formula & symmetry & case & functional & remark & result & expt. \\
\hline
tetragonal (P42/nmc) HfO2 & - & clamped to the polar phase's (001) plane at -2% biaxial strain, in its own lowest orientation & HSE06 on r2SCAN+rVV10 geometries & not checked against measurements & calculated energy band gap 6.2 eV & - \\
amorphous Al2O3 bearing 7.2 OH groups per square nanometer & - & F atom (in a molecule with no bond to the surface; bonded to S; F-S 1.57 Å) of intact adsorbed SF4, coverage = 0.90/nm2 & r2SCAN+rVV10 & one small patch, and a learned potential made the glass; the surface is metastable, as it has a lower form; partly dissociated, with a bond stretched by over 18%; at best metastable, as a reacted form is lower & z − z(top heavy atom of the adsorbate-free surface) 1.1 Å & - \\
w-AlN(0001) capacitor with IrO2-terminated SrIrO3(001) electrodes under short-circuit boundary conditions & - & 8 cation planes thick, cubic perovskite SrIrO3 strained to fit the film, single domain & TASK on r2SCAN+rVV10 geometries & the same calculation in HSE06 missed its lab check; an electrode reconstructed; an interface reacted & Schottky barrier for electrons Φ_Bn (P away from the contact) 4.35 eV; electron injection barrier at the electrode to which the polarization points 3.81 eV; p-type SBH (polarization away from the interface) 1.64 eV; Φ_p (P pointing toward the interface) 2.19 eV & - \\
Si_C near the interface of SiO2 with the polar (0001) and (000-1) faces of 4H-SiC & - & in 4H-SiC, 0.4 Å from interface 2 on the C face (000-1) facing SiO2, bonded to 4 Si & HSE & one site in one model; one charge is only metastable; this method missed its lab check & thermodynamic transition level ε(0/-1) relative to the 4H-SiC valence band maximum 4.70 eV; 0/-1 transition level below the CBM of 4H-SiC -1.56 eV; defect level (0/-1) above E_V of a-SiO2 7.05 eV; trap depth below the conduction band of amorphous SiO2, 0/-1 transition 0.42 eV & - \\
an isolated pair of neutral Cs and W atoms & - & lowest electronic state found, head-on collision, by centre-of-mass energy & scalar-relativistic Hartree-Fock & not checked against measurements; lacks spin-orbit coupling, which matters here & minimum internuclear distance at a collision energy of 1 eV 2.799 Å; minimum internuclear distance at a collision energy of 3 eV 2.366 Å; minimum internuclear distance at a collision energy of 10 eV 1.951 Å; minimum internuclear distance at a collision energy of 30 eV 1.633 Å; minimum internuclear distance at a collision energy of 100 eV 1.305 Å & - \\
AlMe2Cl adsorbed on α-quartz SiO2(0001) with 9.7 F per nm² & - & coverage 0.70 per nm², reacted: split into AlCH3FCl (with F from the surface, on F) and CH3 (on Si), 1 Al-C bond opened & rev-vdW-DF2//r2SCAN+rVV10 & not checked against measurements; counts from the monomer, though the vapour can be largely dimers; other products may be lower & adsorption energy of the reacted state relative to the gas-phase molecule (negative if exothermic) -1.21 eV & - \\
Ni3InN & Pm-3m & - & r²SCAN & - & unit-cell parameter a 3.838 Å & a = 3.845 Å (powder diffraction) \\
added Cu atom in a-Ru80P20 & - & starting positions at the largest voids, after relaxation, mean over sites & PBEsol on r2SCAN geometries & not checked against measurements; a learned potential made the glass; other atoms move most in some hops & E_sol at the saddle point of the easiest hop, referenced to bulk Cu 1.82 eV & - \\
gaseous ScCl3(NH3)⁻ & - & doublet, anion of: amminetrichloroscandium & ωB97X-D3(BJ) & - & Hirshfeld spin population on the NH3 ligand 0.05 & - \\
Si(100)-(2×1), with one H on each dimer atom & - & etch step (*O)(*Si)(*SiH)SiH + HCl(g) → (*O)(*SiH)SiHCl + *SiH (HCl breaking the Si-Si back bond; O inserted in one of its back bonds), 1.18 nm² cell & HSE06-D3(BJ)//r2SCAN+rVV10 & not checked against measurements & E_ads of the reactant (negative if bound) -0.21 eV; reaction energy ΔE_r (product relative to isolated reactants) -0.85 eV & - \\
reaction Zn(Me-amd)(C2H5)* → Zn(C2H5)* + Me-amd* on Cu(111) & - & Me-amd: N,N'-dimethylacetamidinate & optB88-vdW//rev-vdW-DF2 & the same calculation in rev-vdW-DF2 missed its lab check; no saddle, as the path falls straight to the products; a reactant or product has no intact minimum & barrier along the proposed path, relative to the gas-phase reactant -2.01 eV & - \\
gas-phase dissociation InMe(SMe)⁻ → InMe + SMe⁻ & - & - & ωB97M-V//ωB97X-D3(BJ) & not checked against measurements & dissociation energy at 0 K 1.61 eV & - \\
polar orthorhombic (Pca21) ZrO2 with Gd on 6.25% of the cation sites and compensating vacancies on 1.56% of the O sites & - & (001) film at -3% biaxial strain, one quasi-random Zr30Gd2O63 cell, single domain, axis 1 the long one and 3 along the polarization as counted from fluorite & r²SCAN & not checked against measurements & C11 381 GPa; C22 395 GPa; C33 429 GPa; C23 167 GPa; C13 125 GPa; C12 213 GPa & - \\
amorphous 3:2:1 indium-gallium-zinc oxide & - & O atom (bonded to 2 Ga and 2 Zn; 3.97 Å from the defect) at an O vacancy (charge +2; the missing O was bonded to 4 In; nearest metals In at 2.4 Å, In at 2.6 Å, In at 2.6 Å, In at 2.7 Å and Ga at 3.8 Å) & HSE06 on r2SCAN geometries & such values missed their lab check; a learned potential made the glass & ¹⁷O quadrupolar coupling constant C_Q -2.78 MHz & - \\
reaction Ni(EtCp)* → Ni(cyclo[C(CHCH3)CHCHCHCH])* + H* on Al/Ni-terminated NiAl(110) & - & - & harmonic transition-state theory on optB88-vdW//rev-vdW-DF2 & the same calculation in rev-vdW-DF2 missed its lab check on barriers & log10 of the rate constant of the forward reaction in s⁻¹ at 200 °C 3.3; log10 of the rate constant of the forward reaction in s⁻¹ at 300 °C 5.0; log10 of the rate constant of the forward reaction in s⁻¹ at 400 °C 6.2; base-10 logarithm of the per-site reverse rate constant in s⁻¹ at 300 °C and unit coverages 10.0 & - \\
CHCHC adsorbed on Ru(10-15) & - & - & rev-vdW-DF2 & - & net atoms-in-molecules (AIM) charge of the adsorbate -0.80 e; work-function difference between the surface with and without the adsorbate, one adsorbate per 1.35 nm² -0.14 eV; harmonic ν_max of the adsorbate 3003 1/cm & - \\
elementary step Al(CH3)2Cl* + Ti(CH3)Cl3* → Al(CH3)2Cl2* + Ti(CH3)Cl2* on the Al-terminated (110) surface of γ-TiAl & - & - & RPBE//rev-vdW-DF2 & the saddle is only one stage's, and another may be higher; DFT didn't follow the whole path & activation barrier with respect to the separately adsorbed reactants 0.69 eV & - \\
oxygen vacancy (V_O) close to the interface between amorphous Al2O3 and amorphous SiO2 & - & 2-coordinated site (all Si) in amorphous SiO2, 3.1 Å away from interface 1 & r²SCAN & one site in one model; shallow levels aren't counted; includes a wider rearrangement of the stack & q(E_F = E_VBM), a-Al2O3 2 e; most stable charge state when E_F lies at the CBM of a-Al2O3 0.00 e & - \\
gaseous Rh(hfac)(cod) & - & name: (1,5-cyclooctadiene)(hexafluoroacetylacetonato)rhodium & ωB97M-V without VV10//ωB97X-D3(BJ) & not checked against measurements & average static electronic dipole polarizability 29.1 Å3 & - \\
one W atom on free-standing pristine monolayer h-BN, at 2% biaxial tension & - & at the transition state for passing through & r2SCAN+rVV10 & the top is a crossing of two electronic states & out-of-plane distance from the center plane of the sheet 1.04 Å; q_Bader(W) 1.10 e; Hirshfeld moment on W 1.17 μ_B; total magnetisation 2 μ_B; shortest tungsten–nitrogen distance 1.93 Å; shortest tungsten–boron distance 2.00 Å & - \\
gas-phase reaction P(NCO)3 → P(NCO)2 + NCO & - & - & a collision-limit estimate on CCSD(T)//PBE0-D3(BJ) & not checked against measurements & upper-bound log10 k(p→∞) at 200 °C, with k in s⁻¹ -20.1; upper-bound log10 k(p→∞) at 300 °C, with k in s⁻¹ -13.2; upper-bound log10 k(p→∞) at 400 °C, with k in s⁻¹ -8.4 & - \\
reaction C6H6* → CHCHCHCHCHCH* on Mo(110) & - & - & RPBE//rev-vdW-DF2 & - & E_a from the adsorbed reactant 1.11 eV; transition-state energy referenced to the vapor-phase reactant 0.17 eV & - \\
[Ge(C2H4NO2)(OH)4]⁻ dissolved in water & - & octahedral, singlet, ligand bound by 1 amine N and 1 carboxyl O; ligand, in any protonation state: glycinate & B3LYP-D4/C-PCM with 12 explicit outer waters & - & average bond distance between Ge and the carboxyl O of the ligand 1.989 Å; average Ge–N(amine) bond length 2.086 Å; average Ge–O distance to the hydroxo ligands 1.880 Å; n_HB donated to outer-shell waters 4; no. of H-bonds accepted from outer H₂O 9 & - \\
an isolated pair of neutral Zn and Nb atoms & - & lowest electronic state found & scalar-relativistic r2SCAN & - & E(next) − E(lowest) for the electron configurations found at R = 0.35 Å 0.38 eV; E(next) − E(lowest) for the electron configurations found at R = 0.4 Å 0.29 eV; E(next) − E(lowest) for the electron configurations found at R = 0.45 Å 0.40 eV; E(next) − E(lowest) for the electron configurations found at R = 0.5 Å 0.60 eV; E(next) − E(lowest) for the electron configurations found at R = 0.6 Å 0.63 eV; E(next) − E(lowest) for the electron configurations found at R = 0.7 Å 0.26 eV & - \\
TiSi2 & Fddd & C54 structure, axes b < a < c, in compression along [001], other stresses relaxed & r²SCAN & past the first instability in r2SCAN & min. Ti-Si distance at max. stress (neighbors defined at zero strain) 2.32 Å; length of the longest original Ti–Si bond at the stress maximum 3.01 Å; minimum Si–Si distance at maximum stress among atoms that are neighbors in the unstrained crystal 2.33 Å; d_max(Si–Si) at peak stress over the neighbour pairs of the undeformed lattice 3.00 Å & - \\
pristine W(110) & - & reaction HfCp(NMe2)3 → Hf(C5H5)(NMe2)2* + NMe2* (HfCp(NMe2)3 = (cyclopentadienyl)tris(dimethylamido)hafnium) at a full inhibitor layer of bis(dimethylamino)dimethylsilane (bound by SiMe2(NMe2)2 → SiC4H12N* + C2H6N*; 1.3 per nm²), cell footprint 1.48 nm², gas pressure set to 10 Pa & transition-state theory on r2SCAN+rVV10 & not checked against measurements; an unconfirmed saddle; the inhibitors move aside, over an unknown barrier; with estimated vibrations & log10 of the frequency factor for reaction of the adsorbed molecule in s⁻¹ at 250 °C 8.2; lg(k/s⁻¹) for the reaction starting from the adsorbed state, 250 °C -18.3 & - \\
bare TiN(100) slab & - & reaction MoOCl4 → MoOCl3* + Cl* at a full inhibitor layer of butylphosphonic acid (bound by BuPO3H2 → PC4H10O3* + ½ H2; 5.6 per nm²), cell footprint 1.78 nm², gas pressure set to 10 Pa & transition-state theory on optB88-vdW//r2SCAN+rVV10 & not checked against measurements; a surface atom is drawn up, over an unknown barrier; each molecule is taken to wait as the bound ion; from a constrained structure, not a true saddle; its electronic state is in doubt; the adsorbed precursor is ionized, so this holds only at about one per cell; the final products' energy is unknown; with estimated vibrations & log10 of the net rate per site in s⁻¹ at 250 °C, ignoring competing reactions -49.3; log10 of the net rate per site in s⁻¹ at 400 °C, ignoring competing reactions -38.5; log10 of the net rate per site in s⁻¹ at 550 °C, ignoring competing reactions -31.8 & - \\
gaseous SnF2Br2 & - & name: dibromodifluorotin & B2GP-PLYP-D3(BJ)//ωB97X-D3(BJ) & not checked against measurements & vertical ionization energy 11.54 eV; adiabatic IP 11.10 eV; vertical first electron affinity 1.49 eV; EA (adiabatic) 2.65 eV; anion vertical detachment energy 3.73 eV & - \\
gas-phase dissociative ionization e⁻ + GeMe(NMe2) → Ge(NMe2) + CH3⁺ + 2 e⁻ & - & - & r2SCAN-D4//ωB97X-D3(BJ) & not checked against measurements & thermodynamic threshold (T = 0 K) 12.65 eV & - \\
amorphous In-Ga-Zn oxide (In:Ga:Zn = 1:3:6) & - & O atom (bonded to 1 Ga and 3 Zn at 1.86 to 2.14 Å), defect-free, quenched sample 1 & LAK on r2SCAN geometries & such values missed their lab check; a learned potential made the glass & ¹⁷O quadrupolar coupling constant C_Q 2.33 MHz & - \\
Ta & Im-3m & shear plane (123), shear direction [11-1], remaining stresses zero & RPBE & the same calculation in r2SCAN missed its lab check; the structure may change to another form before the highest stress; the functionals may not fail in the same way & theoretical shear strength at the first true-stress peak 9.03 GPa & - \\
bimolecular gas-phase addition step BH3 + MoOCl4 → MoH(BH2O)Cl4 & - & - & transition-state theory with Eckart tunneling on CCSD(T)//ωB97X-D3(BJ) & not checked against measurements; one step's saddle wasn't found in DFT; may be far slower at low pressure; its basis overbinds saddles with such heavy atoms, so the barrier is probably too low & log₁₀ of the second-order rate constant (cm³ molecule⁻¹ s⁻¹) in the infinite-pressure limit at 100 °C -15.2; log₁₀ of the second-order rate constant (cm³ molecule⁻¹ s⁻¹) in the infinite-pressure limit at 200 °C -14.7; log₁₀ of the second-order rate constant (cm³ molecule⁻¹ s⁻¹) in the infinite-pressure limit at 300 °C -14.3; log₁₀ of the second-order rate constant (cm³ molecule⁻¹ s⁻¹) in the infinite-pressure limit at 400 °C -14.1 & - \\